SCAN+rVV10 predicts that zincblende aluminum phosphide has a theoretical widest band gap in the vicinity of the Fermi level of 1.893 eV and a theoretical gap between the highest occupied and lowest unoccupied levels of 1.893 eV. In the lab, it shows a band gap of 2.45 eV (300 K, indirect).

r²SCAN predicts that LiAgHgBr4 [No. 82] has a V/N of 31 Å³ per atom.

HSE06 predicts that the (001) surface plane of scheelite-type RbO4I (12.9 Å film) (remark: doubtful: two programs disagree under PBEsol) has a theoretical VBM–CBM gap of 4.8 eV.

RS-DDH predicts that Cu2ZnI4 [P-42m] has a theoretical widest band gap in the vicinity of the Fermi level of 3.071 eV and a theoretical gap between the highest occupied and lowest unoccupied levels of 3.071 eV. Experimentally, Cu2ZnI4 (I-42m) has a band gap of 3.1 eV (film, optical absorption).

HSE06 gives Ba6Mo3WO18 [No. 146] a V/N of 15 Å³ per atom.

r²SCAN gives the (10-10) surface plane of Sc2SnN [No. 194] (14.1 Å film) a ⟨dNN⟩ of 2.404 Å, a separation of the film's two opposite outermost atomic planes of 13.27 Å and a closest atom–atom distance of 2.104 Å.

r²SCAN predicts that the point defect Cr_Cu in wurtz-stannite MgCu2SiS4 (1 in 8) has a substitution energy E_sub of 0.4 eV.

r²SCAN predicts that scheelite-type BaWO4 [I41/a] has a V/N of 17 Å³ per atom.

HSE06 gives a (10-10) film of Mn2AlO6 (about 8 Å thick (on the ordered crystal's own axes)) a valence band maximum below the vacuum level of 6.7 eV.

r²SCAN gives Ti10Ga3As3 [P-62m] an a-axis length of 7.546 Å and a c of 5.186 Å.

r2SCAN+D3(BJ) gives the point defect Mo_W (next to 2 S and 4 Se) in TaW3S5Se3 [No. 6] (1 in 6) a substitution energy E_sub of -0.3 eV.

rVV10 gives the neutral point defect Bi_Se (6-fold site) in Bi2Sb2Se3Te3 [No. 12] (30-atom cell, from the pure elements) a formation energy E_f of 1.6 eV.

r2SCAN+D3(BJ)-ATM gives a neutral La vacancy (15-fold site) in La3GaO [C2/m] (30-atom cell, from the pure elements) (remark: doubtful: it includes the strain energy of another functional's geometry) a formation energy E_f of 2.5 eV.

PET-OMat-S (machine-learned potential) predicts that the (10-10) surface plane of Ti2Al [No. 189] (13.0 Å film) has a surface energy γ of 1.7 J/m2.

GGA-PBEsol predicts that the point defect Ge_In in PtIn2 [No. 225] (1 in 16) has an electronic density of states near the Fermi level (within about 0.4 eV) of 0.418 states/eV per atom.

r2SCAN+SOC gives the neutral point defect V_Al (site 1 of 3) in Ga2Al3As4Sb [No. 44] (30-atom cell, from the pure elements) (remark: doubtful: it includes the strain energy of another functional's geometry) a formation energy E_f of 4.3 eV.